Calculated properties

orthorhombic CuTe(001) with an orthorhombic Ga(111) overlayer was studied in r2SCAN+rVV10, where its work of interfacial separation equals 0.608 J m⁻², its shortest interatomic distance across the interface equals 2.73 Å and its ΔΦ (Ga relative to CuTe) equals -0.185 eV. Within r2SCAN, the a-SiO2/Cu interface (remark: a learned potential made the glass) is found to have a metal gate effective work function of 4.17 eV, a work function of the separated electrode of 4.37 eV and a work per unit area to separate the interface without relaxation of 0.591 J m⁻². Within r2SCAN+rVV10, cubic ScS(100) with a cubic La(100) overlayer is found to have a work of interfacial separation of 1.62 J m⁻², a shortest interatomic distance across the interface of 2.89 Å and a ΔΦ (La relative to ScS) of 0.0774 eV. Within r2SCAN+rVV10, Fm-3m DyH2(111) on C2/c Nb2O5(001) (remark: this method failed a lab check: work of separation) is found to have a work of interfacial separation of 1.75 J m⁻². PdSr2O3 in Immm, no. 71 was studied in r2SCAN, where its atomic volume equals 15.1 Å^3/atom. In the lab, PdSr2O3 (Immm) shows a volume of 15.10 Å³/atom (diffraction). Within r2SCAN, the (110) surface of ZrCuGeAs in P4/nmm is found to have a surface energy γ of 1.39 J m⁻². Within r2SCAN+rVV10 with HSE06 band edges, a film of cubic Lu2Ti2O7(100) on monoclinic BiVO4(010) is found to have a barrier height for holes going from Lu2Ti2O7 to BiVO4 of 0.427 eV and a barrier height for electrons going from BiVO4 to Lu2Ti2O7 of 1.56 eV. Within r2SCAN+rVV10, tetragonal Si3Ge(210) [diamond structure (310)] with a hexagonal CrSb(10-10) overlayer (remark: this method failed a lab check: work of separation) is found to have a work of interfacial separation of 1.84 J m⁻². a film of cubic NaH(100) on cubic Ca3BiN(100) was studied in r2SCAN+rVV10 with HSE06 band edges, where its barrier height for holes going from NaH to Ca3BiN equals -3.16 eV and its barrier height for electrons going from Ca3BiN to NaH equals 1.02 eV. Within r2SCAN+rVV10, P42/mnm TiO2(110) on P42/mnm GeO2(100), fit 3 is found to have a work of interfacial separation of 0.311 J m⁻², a shortest interatomic distance across the interface of 2.12 Å and a dipole potential step across the interface of -0.815 eV. Within r2SCAN+rVV10, hexagonal WC(10-10) with a cubic Na(110) overlayer is found to have a work of interfacial separation of 1.70 J m⁻², a shortest interatomic distance across the interface of 2.61 Å and a ΔΦ (Na relative to WC) of -2.51 eV. hexagonal BN(0001) with a rhombohedral KNdTe2(10-11) overlayer, fit 2 was studied in r2SCAN+rVV10, where its work of interfacial separation equals 0.222 J m⁻², its shortest interatomic distance across the interface equals 3.03 Å and its dipole potential step across the interface equals 0.0247 eV.